Simulation summary

We ran PET-OMat-S (machine-learned potential) on MnFe2Pd3Ni6 in Pmm2 (+2.4% biaxial strain in the (001) plane) and found that its energy relative to the unstrained structure is 8.685 meV per atom and its mean in-plane normal stress in the tension-positive convention is 4.408 GPa.

Experimentally, SrRuO3 (orthorhombic, Pnma) has a density of 6.484 g/cm³. When tetragonal monostrontium ruthenate in I4/mcm is calculated with r2SCAN, the cell length a is 5.525 angstrom, the unit-cell edge length c is 7.986 angstrom, the calculated density is 6.449 g/cm³, the ⟨dNN⟩ is 2.102 angstrom, the shortest center-to-vertex distance in the Sr coordination polyhedron is 2.564 angstrom and the longest Sr bond length in the first coordination shell is 3.044 angstrom.

When orthorhombic NaIO2H2 in Cmcm is calculated with vdW-DF2, the electron band mass is 0.73 m0.

We ran r2SCAN on a freestanding sheet of tantalum disulphide (in-plane strain: +2%, biaxial) and found that its wavenumber of the lowest-lying optical phonon at the Brillouin zone centre (negative if imaginary) is 213.3 1/cm.

In the lab, Mg2SiO4 (Pnma) shows a = 10.198, b = 5.983, c = 4.753 Å (neutron powder diffraction, on the paper's own axes). In the lab, unstrained Mg2SiO4 (orthorhombic, Pnma) shows a density of 3.21 g/cm³ (298 K). When forsterite (dimagnesium silicate) in Pnma (under uniaxial strain of +0.75% in the [100] direction) is calculated with r2SCAN, the cell length a is 10.24 angstrom, the lattice parameter b is 5.950 angstrom, the unit-cell edge length c is 4.742 angstrom, the calculated density is 3.235 g/cm³, the ⟨dNN⟩ is 1.756 angstrom and the shortest center-to-vertex distance in the Mg coordination polyhedron is 2.053 angstrom.

We ran PBE+D3(BJ) on monoclinic ordered As2S1.5Se1.5 in Cm (-2.25% (100) biaxial strain) and found that its volume per atom is 21.0 Å³ per atom.

When α-zirconium (-2.4% (0001) biaxial strain) is calculated with PET-MAD-S 1.6 (machine-learned potential) (remark: without LO-TO splitting), the highest Γ-point phonon frequency is 152 1/cm.

We ran PBE on monoclinic Si5C3 in Cm (-2.4% (001) biaxial strain) and found that its N(E) within ~0.2 eV of EF is 0.114 states/eV per atom.

When HfTiN2 in Pmmn is calculated with PBEsol, the volume per atom is 10.4 Å³ per atom.

We ran r2SCAN on cubic TaScSn2O6 in Fm-3m (pressurized to 5 GPa) and found that its volume per atom is 13.0 Å³ per atom.

We ran PBEsol on tetragonal ordered Ge0.5Si0.5O2 in I-4 (remark: doubtful) and found that its harmonic mean of the directional hole effective masses is 5.455 m0.

When tetragonal RuSnBa2O6 in P4/mmm is calculated with SevenNet-l3i5 (machine-learned potential), the G_VRH is 74.22 GPa, the Young's modulus (Voigt–Reuss–Hill average) is 190.3 GPa, the elastic stiffness constant C11 is 248.8 GPa, the elastic stiffness constant C12 is 100.3 GPa, the elastic stiffness constant C13 is 92.10 GPa and the elastic stiffness constant C33 is 243.9 GPa.

In experiments on LiNbO3 (R-3), the volume is 11.26 Å³/atom (diffraction). When ilmenite-type LiNbO3 in R-3 is calculated with PBEsol, the volume per atom is 11.0 Å³ per atom.

We ran PET-OMat-S (machine-learned potential) on In4Ga3P7 in R3m and found that its wavenumber of the lowest-lying optical phonon at the Brillouin zone centre (negative if imaginary) is 32.97 1/cm.

We ran PBEsol on trigonal Zr2GeO6 in P-3m1 and found that its harmonic mean of the directional hole effective masses is 0.981 m0.

We ran r2SCAN on a sheet of SnSe2 and found that its ionization potential is 6.37 eV.